With PET-OMAD-S (machine-learned potential), we obtain for Hf8Al3GaS2 (space group P1, No. 1) (remark: doubtful: it relaxed to a cell whose proportions differ from the given one's by over 8%) a volume of 18.7 Å³/atom.
With HSE06 hybrid DFT, we obtain for neutral B at an interstitial site in Au7Cu2 (space group P-62m, No. 189) (27-atom host supercell) (remark: doubtful) an average DOS within approximately ±0.4 eV of the Fermi level of 0.229 states/eV per atom.
Calculations on a neutral Zn-on-Mg antisite in Mg2CoZn3 (space group R-3m) (24-atom cell, from the pure elements) with DFT (PBEsol) (remark: doubtful) yield a formation enthalpy of 0.47 eV.
With DFT (PBEsol), we obtain for Mg2CdZn2S5 (space group I-4m2, No. 119) a lowest Γ-point phonon frequency excluding acoustic modes (imaginary reported as negative) of 45.66 1/cm.
With HSE06 hybrid DFT, we obtain for Ba3SnS4 (space group Pmm2, No. 25) a calculated largest Eg near the Fermi energy of 1.396 eV and a calculated energy gap between occupied and unoccupied states of 1.396 eV.
Calculations on Ni3In (space group Pm-3m) with r2SCAN meta-GGA yield a cell parameter a of 3.703 angstrom. Experiment gives it a = 3.75 Å (powder).
Calculations on the (311) surface of L12 FePd3 (space group Pm-3m) (6.9 Å film) with AM05 yield an average DOS within approximately ±0.2 eV of the Fermi level of 0.772 states/eV per atom, a spin polarization ratio near the Fermi energy of -45.86 % and a largest atomic spin magnetic moment of 3.432 μB.
Calculations on Li substituting for Ag (site 3 of 3) in Ca2Ag4ZnAl3 (space group P-4m2) (1 in 16) with DFT (PBEsol) yield an average DOS within approximately ±0.4 eV of the Fermi level of 0.494 states/eV per atom.
Calculations on Nb3HfO8 (space group Pmmm, No. 47) with DFT (PBEsol) yield an average DOS within approximately ±0.4 eV of the Fermi level of 0.455 states/eV per atom.
With OFR2, we obtain for a neutral vacancy on the Ag sublattice in ZrPd2Ag (space group P4/mmm, No. 123) (32-atom simulation cell, with respect to the elemental phases) (remark: doubtful: it includes the strain energy of another functional's geometry) a formation enthalpy of 1.14 eV.
With HSE06 hybrid DFT, we obtain for the (110) facet of Mg2GeSiN4 (space group Pmn2_1, No. 31) (t_film = 8.4 Å) a calculated Eg of 2.99 eV.
With r2SCAN meta-GGA, we obtain for a substitutional Ag impurity at the Bi site in La2BiO2 (space group I4/mmm, No. 139) (1 of 5 replaced) a cell parameter a of 4.095 angstrom, a lattice parameter c of 13.91 angstrom, a mean dopant–neighbour distance over the 20 closest atoms of 3.893 angstrom and a change in average atomic volume of -1.414 %.
With HSE06 hybrid DFT, we obtain for Sc substituting for Ti (site 3 of 3) in PbTi3O7 (space group P21/m) (1 in 12) (remark: doubtful) a total spin moment per cell of 0.000 μB and a largest atomic spin magnetic moment of 0.000 μB.
Calculations on the (001) facet of NaVF4 (space group P2_1/c, No. 14) (t_film = 11.0 Å) with DFT (PBEsol) yield a largest atomic spin magnetic moment of 1.632 μB.
With r2SCAN meta-GGA, we obtain for a film with its surfaces parallel to the (10-10) planes of ruthenium monoboride (thickness ~12 Å, Ga replacing the outermost B atoms) an average DOS within approximately ±0.2 eV of the Fermi level of 0.439 states/eV per atom.
With PET-MAD-S 1.6 (machine-learned potential), we obtain for Ag5Se4 (space group I4/m, No. 87) a modulus of rigidity (Hill average) of 8.33 GPa, an E_Hill of 23.62 GPa, a single-crystal elastic constant C11 of 63.04 GPa, a single-crystal elastic constant C12 of 37.13 GPa, a single-crystal elastic constant C13 of 38.29 GPa and a single-crystal elastic constant C33 of 73.56 GPa.